vanadium(II) fluoride (space group #205) / r²SCAN / volume per atom 11.2 Å3/atom; vs lab value: VF2 (P42/mnm): volume 12.44 Å³/atom (diffraction)
BeTa₂SiO₈ (space group #119) / r²SCAN / volume per atom 9.8 Å3/atom
K₂CdGeTeSeS₂ (space group #8) / r2SCANh / volume per atom 28.1 Å3/atom
inverse Heusler Fe₂CoSi / r²SCAN / volume per atom 10.8 Å3/atom
LiAl₄ (space group #65) / r²SCAN / volume per atom 16.0 Å3/atom
cadmium perrhenate (space group #164) / r2SCAN+rVV10 / volume per atom 14.9 Å3/atom
LiAl₃B₈ (space group #191) / r²SCAN / volume per atom 8.3 Å3/atom
Ba₂LaTaO₆ (space group #14) / HSE06 / volume per atom 16.1 Å3/atom
niobium dioxide (space group #65) / r2SCAN+rVV10 / volume per atom 11.7 Å3/atom; vs lab value: NbO2 (I41/a): volume 11.72 Å³/atom (diffraction)
tungsten oxytetrafluoride (space group #79) / r²SCAN / volume per atom 14.2 Å3/atom; vs lab value: WOF4 (C2/m): volume 14.86 Å³/atom (diffraction)
Rb2Zn3Sn2Sb6 (space group I-43m) / r²SCAN / volume per atom 30.3 Å3/atom
LaMg₂TaN₄ (space group #152) / PBEsol / volume per atom 14.5 Å3/atom
yttrium monotelluride (space group #63) / r²SCAN / volume per atom 29.0 Å3/atom; vs lab value: YTe (Fm-3m): volume 28.30 Å³/atom (diffraction)
PbSb₂Te₄ (space group #166) / r2SCAN+rVV10 / volume per atom 33.2 Å3/atom
LiY₃MgAs₄ (space group #10) / r2SCAN+rVV10 / volume per atom 22.7 Å3/atom
Co3GeSi5 (space group P4/nmm) / r²SCAN / volume per atom 12.8 Å3/atom
Pd5SnGe2 (space group I4/mcm) / r²SCAN / volume per atom 15.8 Å3/atom
In₃S₄ (space group #12) / r²SCAN / volume per atom 23.8 Å3/atom; vs lab value: In3S4 (Fd-3m): volume 22.02 Å³/atom (diffraction)
InGa₃Sb₄ (space group #215) / r2SCAN+rVV10 / volume per atom 30.0 Å3/atom
Pt₅InAs (space group #123) / r²SCAN / volume per atom 16.4 Å3/atom
Li2HgSiTe4 (space group I-42m) / HSE06+D3 / volume per atom 28.2 Å3/atom
Cu₂ZnSiSe₃S (space group #8) / HSE06 / volume per atom 20.6 Å3/atom
LuBiO₃ (space group #148) / HSE06 / volume per atom 15.1 Å3/atom
Pt₂TiO₆ (space group #31) / r2SCAN+U / volume per atom 10.7 Å3/atom